According to r2SCAN+D3(BJ), Nb₃ReS₄Se₄ [P3m1] has a density of states within about 0.4 eV of the Fermi energy of 0.639 states/eV per atom. At the GGA-PBE level, zirconium titanium molybdenum silicide (ZrTi₃Mo₄Si₈) [C2] (-2.25% uniaxial strain along [100], other dimensions held) shows a density of states within about 0.4 eV of the Fermi energy of 0.591 states/eV per atom. According to PBE+D3(BJ), AlB₅N₄P₂ [P3m1] has a density of states within about 0.4 eV of the Fermi energy of 0.118 states/eV per atom. According to GGA-PBE, Hf2NbCr2C5 [R3m] (spins alternating (10-10) planes) (remark: doubtful) has a density of states within about 0.4 eV of the Fermi energy of 0.594 states/eV per atom, a largest local magnetic moment (spin contribution) of 0.018 μ_B and an E − E(FM start) of 134.4 meV per Cr atom. At the revPBE level, VCo2NiSi2 [P21/m] (+0.5% uniaxial strain along [001]) shows a density of states within about 0.4 eV of the Fermi energy of 0.867 states/eV per atom. At the GGA-PBEsol level, niobium phosphide (Nb₃P) [I4̄2m] (at 20 GPa) (remark: doubtful: the average over energy may be far from the value at the Fermi level itself, and can even change the other way) shows a density of states within about 0.4 eV of the Fermi energy of 0.791 states/eV per atom. At the GGA-PBE level, HfSi₅C₄Ge₂ [Pmm2] (-0.8% biaxial strain in the (100) plane) shows a density of states within about 0.4 eV of the Fermi energy of 0.181 states/eV per atom, an energy relative to the unstrained structure of 1.795 meV atom⁻¹ and an avg. in-plane stress (+ = tension) of -2.336 GPa. According to LAK, titanium niobium vanadium nitride (TiNb₄VN₆) [Pmm2] (at 12 GPa) has a density of states within about 0.4 eV of the Fermi energy of 0.479 states/eV per atom. According to LDA, magnesium gold sulfide (MgAu₄S₆) [R3̄m] has a density of states within about 0.4 eV of the Fermi energy of 0.457 states/eV per atom. At the LDA level, the Ni-Ir compound NiIr [R3̄m] (remark: doubtful: the average over energy may be far from the value at the Fermi level itself, and can even change the other way) shows a density of states within about 0.4 eV of the Fermi energy of 1.617 states/eV per atom. According to LDA, Ta₃CN₂ [Amm2] has a density of states within about 0.4 eV of the Fermi energy of 0.227 states/eV per atom. According to PBE+D3(BJ), TiWMo₂Se₆Te₂ [Cm] (+1% biaxial strain in the (100) plane) has a density of states within about 0.4 eV of the Fermi energy of 0.363 states/eV per atom, an energy relative to the unstrained structure of 2.020 meV atom⁻¹ and an avg. in-plane stress (+ = tension) of 1.655 GPa. According to GGA-PBEsol, the Ir-Pt-Al compound IrPt₄Al₇ [P2/m] (at 8 GPa) has a density of states within about 0.4 eV of the Fermi energy of 0.313 states/eV per atom. According to LDA, simple cubic tin has a density of states within about 0.4 eV of the Fermi energy of 0.536 states/eV per atom and a frequency of the highest optical mode at Γ in the computed cell of 119.5 cm-1. At the r2SCAN+rVV10 level, zirconium titanium nitride (Zr₅TiN₆) [C2/m] (+3% uniaxial strain along [001]) shows a density of states within about 0.4 eV of the Fermi energy of 0.353 states/eV per atom. According to r2SCAN+rVV10, Si₇C₉ [Pmm2] (at 1 GPa) has a density of states within about 0.4 eV of the Fermi energy of 0.050 states/eV per atom. According to LDA, Hf4AlN3 [P63/mmc] has a density of states within about 0.4 eV of the Fermi energy of 0.241 states/eV per atom. At the GGA-PBEsol level, Ta5TiC3Si3 [Cm] (-0.75% biaxial strain in the (001) plane) shows a density of states within about 0.4 eV of the Fermi energy of 0.423 states/eV per atom, an energy relative to the unstrained structure of 1.559 meV atom⁻¹ and an avg. in-plane stress (+ = tension) of -2.438 GPa. According to LDA, Hg-1223 (HgBa₂Ca₂Cu₃O₈) (remark: doubtful) has a density of states within about 0.4 eV of the Fermi energy of 0.161 states/eV per atom. At the r²SCAN level, La2CoNi7Zn2 [P-6m2] (+3% biaxial strain in the (0001) plane, other dimensions held) shows a density of states within about 0.4 eV of the Fermi energy of 0.811 states/eV per atom, a spin polarization P close to the Fermi level of -42.63 % and a largest local magnetic moment (spin contribution) of 1.663 μ_B. According to TPSS, Nb₃AsP₂ [Cm] (Cm order with 25% unlike pairs) has a density of states within about 0.4 eV of the Fermi energy of 0.270 states/eV per atom. According to SCAN, TaWCrAsP₂ [Cm] has a density of states within about 0.4 eV of the Fermi energy of 0.499 states/eV per atom. At the GGA-PBEsol level, lithium nickel silver oxide (Li₃Ni₃AgO₈) [R3̄m] (+1% biaxial strain in the (0001) plane) (remark: doubtful: the average over energy may be far from the value at the Fermi level itself, and can even change the other way) shows a density of states within about 0.4 eV of the Fermi energy of 0.513 states/eV per atom. According to r2SCAN+SOC, Hf2Zr3VN6 [C2] (-1.5% uniaxial strain along [010]) has a density of states within about 0.4 eV of the Fermi energy of 0.362 states/eV per atom. At the GGA-PBEsol level, the Mn-Fe-Pd-Ni compound MnFe₂Pd₃Ni₆ [Pmm2] (+2.4% biaxial strain in the (001) plane) shows a density of states within about 0.4 eV of the Fermi energy of 0.824 states/eV per atom, a spin polarization P close to the Fermi level of -43.93 %, a largest local magnetic moment (spin contribution) of 3.470 μ_B, an energy relative to the unstrained structure of 10.19 meV atom⁻¹ and an avg. in-plane stress (+ = tension) of 5.455 GPa. At the GGA-PBE level, HfZrTiN3 [P-6m2] (+1% biaxial strain in the (0001) plane) shows a density of states within about 0.4 eV of the Fermi energy of 0.297 states/eV per atom, an energy relative to the unstrained structure of 3.949 meV atom⁻¹ and an avg. in-plane stress (+ = tension) of 5.815 GPa. According to r²SCAN, titanium iridium oxide (TiIr₃O₈) [P2/m] (+1% uniaxial strain along [001]) has a density of states within about 0.4 eV of the Fermi energy of 0.393 states/eV per atom. At the revTPSS level, the Ag-In compound Ag₇In₅ [Imm2] (+2.4% uniaxial strain along [100]) shows a density of states within about 0.4 eV of the Fermi energy of 0.260 states/eV per atom. At the AM05 level, the Sc-Mn-Al compound ScMn₄Al₈ [I4/mmm] shows a density of states within about 0.4 eV of the Fermi energy of 0.669 states/eV per atom. According to r²SCAN, zirconium tungsten vanadium oxide (Zr₂WVO₈) [Cmmm] (-1% biaxial strain in the (001) plane) has a density of states within about 0.4 eV of the Fermi energy of 0.313 states/eV per atom, a spin polarization P close to the Fermi level of 70.22 %, a largest local magnetic moment (spin contribution) of 1.909 μ_B, an energy relative to the unstrained structure of 2.693 meV atom⁻¹ and an avg. in-plane stress (+ = tension) of -3.492 GPa. At the GGA-PBE level, Ca2RuO4 [Cmce] (remark: doubtful: the run may have ended in a false, metastable or unconverged electronic or spin state) shows a density of states within about 0.4 eV of the Fermi energy of 0.556 states/eV per atom and a largest local magnetic moment (spin contribution) of 0.000 μ_B. In the lab, Ca2RuO4 (Pbca) shows an ordered moment of 1.3 μB (for Ru, by neutron diffraction, on a powder). According to LDA, In5Bi3 [I4/mcm] (-3% uniaxial strain along [110], other dimensions held) has a density of states within about 0.4 eV of the Fermi energy of 0.468 states/eV per atom and a longitudinal stress in uniaxial tension (+) or compression (−) of -2.664 GPa.